Computed values

formula & space group & functional & cell volume per atom [Å3/atom] & measured \\
\hline
CoRu3Ga & Cm & r2SCAN & 13 & - \\
monoclinic ZnCd2Te3 & No. 9 & HSE06 & 33 & - \\
tetragonal GaCdAgTe3 & No. 122 & r2SCAN+rVV10 & 32 & - \\
GdHf2N3 & P-3m1 & r2SCAN & 13 & - \\
orthorhombic AuLi3S2 & No. 72 & r2SCAN+rVV10 & 17 & volume = 17.04 Å³/atom (153 K, diffraction) \\
LuMgGaS4 & Imma & r2SCAN & 22 & - \\
rhombohedral CdCaO2 & No. 166 & r2SCAN & 13 & - \\
cubic Ir6La4O19 & No. 197 & r2SCAN & 13 & - \\
Mo2Co3Si & P63/mmc & PBEsol & 12 & - \\
monoclinic PdNiSi2 & No. 11 & PBEsol & 13 & - \\
tetragonal Cd9Hg2Sr & No. 141 & r2SCAN & 23 & - \\
ScCd2 & P6/mmm & r2SCAN & 22 & - \\
tetragonal Zn2ScGe & No. 123 & r2SCAN+rVV10 & 16 & - \\
fergusonite NbLuO4 & - & HSE06 & 12 & - \\
tetragonal Nb8Ta & No. 139 & r2SCAN & 18 & - \\
La4Bi2Te & I4/mmm & r2SCAN & 35 & - \\
monoclinic ordered Al2CSe0.5S0.5 & No. 4 & r2SCAN & 16 & - \\
tetragonal In4RhMg & No. 140 & r2SCAN & 22 & - \\
monoclinic Zn56HgMg7O64 & No. 8 & r2SCAN & 12 & - \\
monoclinic GeTe2O6 & No. 14 & r2SCAN & 15 & volume = 14.81 Å³/atom (293 K, diffraction) \\
Ba8La15CrO32 & R-3m & HSE06 & 20 & - \\
tetragonal ZnAg2SiSe4 & No. 82 & r2SCAN+rVV10 & 24 & - \\
triclinic ScMo7P16O56 & No. 2 & r2SCAN+U & 13 & - \\
monoclinic Hf6N5 & No. 12 & PBEsol & 12 & - \\
tetragonal In2AsS & No. 123 & r2SCANh & 22 & - \\
Y3SbTe2 & I4/mmm & r2SCAN+rVV10 & 29 & - \\
tetragonal InAgTe2 & No. 115 & r2SCAN+rVV10 & 33 & InAgTe2 (I-42d): volume = 33.02 Å³/atom (diffraction) \\
Y3GaTe2 & Immm & r2SCAN & 28 & - \\
Nb4C3 & R-3m & r2SCAN & 12 & - \\
pseudocubic Si3P4 & P-43m & r2SCAN+rVV10 & 19 & - \\
YSc3O6 & Ibca & r2SCAN & 13 & - \\
ZnTi6N4 & R-3m & r2SCAN & 11 & - \\